At the HSE06 (33% exact exchange in cubic BN) with charge corrections level, BAs (dopant: Be, doping density: 10^18.73/cm³, growth: 900 °C at anion share 0.5) shows an acceptor level E_A of 0.0488 eV.
According to r2SCAN+rVV10, Cs2CuHS2 (P21/m) has a calculated density of 3.52 g/cm³, an energy relative to the most stable decomposition products of 35 meV per atom and an energy of cohesion of 3.26 eV per atom.
According to G0W0@r2SCAN (with r2SCAN's spin-orbit coupling added), elpasolite cesium sodium bismuth chloride has a computed E_g^dir (G0W0+SOC) of 5.52 eV and a computed offset of the smallest direct gap above the band gap in G0W0 with SOC of 0.31 eV.
At the r2SCAN level, LaNiSn (Pnma) shows a net magnetic moment μ of 0.00 μB per atom.
According to r2SCAN+rVV10, LiWSbO6 (P312) has an average volume per atom of 10.3 A^3/atom.
At the r2SCAN level, DyCuAs2 (P4/nmm) shows an average volume per atom of 18.5 A^3/atom. In the lab, it shows a volume of 18.57 Å³/atom (295 K, diffraction).
At the r2SCAN level, Na2HfF6 (P-1) shows an energy relative to the most stable decomposition products of 8 meV per atom.
According to RPBE, the (001) surface of TmRuSi (P4/nmm) has a RPBE E_ads(N2, molecular) of -0.34 eV.
According to r2SCAN, Pd3Bi (Pmma) has a formation energy per atom of -0.24 eV per atom.
At the r2SCAN+rVV10 level, RbCu2I3 (Cmcm) shows a net magnetic moment μ of 0.00 μB per atom.
According to r2SCAN, RaThN2 (R-3m) has an average volume per atom of 20.7 A^3/atom.
At the r2SCAN level, SiC: 4H-SiC with 2 N added and 3 C removed, in charge state +2, structure 46e29c shows a relative energy (starting structure = 0) of -0.34 eV.
According to evGW0, CaMg2N2 (P-3m1) has a computed bandgap energy of 3.92 eV. Experiment gives it a band gap of 3.2 eV (trigonal P-3m1, powder, 300 K, diffuse reflectance).
According to r2SCAN, gamma-MoC (P-6m2) has a net magnetic moment μ of 0.00 μB per atom.
According to PBEsol, TiCuGe2 (P4/nmm) has a formation energy per atom of -0.42 eV per atom.
According to our DFT code (PBEsol), WS2: monolayer WS2 with 1 Au, 1 P and 1 W added, and 2 S removed, structure 48b6b7 has a relative energy (starting structure = 0) of -0.65 eV.
At the DD-RSH-CAM level, CdI2-type magnesium iodide shows a computed electronic band gap from the dielectric-dependent range-separated hybrid DD-RSH-CAM of 5.30 eV.
At the r2SCAN level, CaPd6Sb (Fm-3m) shows an average volume per atom of 16.4 A^3/atom.
At the BEEF-vdW level, Pd6Ge2P (P-62m) shows a computed bandgap energy of 0.00 eV.
According to PET-MAD, on a structure that it relaxed and DFT didn't, the (201) surface of La2Pd2In (P4/mbm) has a N adsorption energy from a machine-learned potential (structure relaxed with the same potential) of -0.98 eV.
According to VASP (PBEsol), hydrogen at 295 °C in tungsten with 10 ppm added hafnium has a trap binding energy of 0.212 eV, a log10 D_eff (D_eff in m²/s) of -8.388, a base-10 logarithm of the apparent Sieverts coefficient in mol/(m³ Pa^½) of -7.66 and a log10(permeability, mol/(s·m·Pa^0.5)) of -16.05.
According to r2SCAN, NpPuO6 (P-1) has a formation energy per atom of -2.78 eV per atom.
According to r2SCAN, sodium yttrium oxide (R-3m) has a formation energy per atom of -3.04 eV per atom.
According to r2SCAN, the (111) surface of CeRu3C (Pm-3m) has a surface formation energy of 2.09 J/m².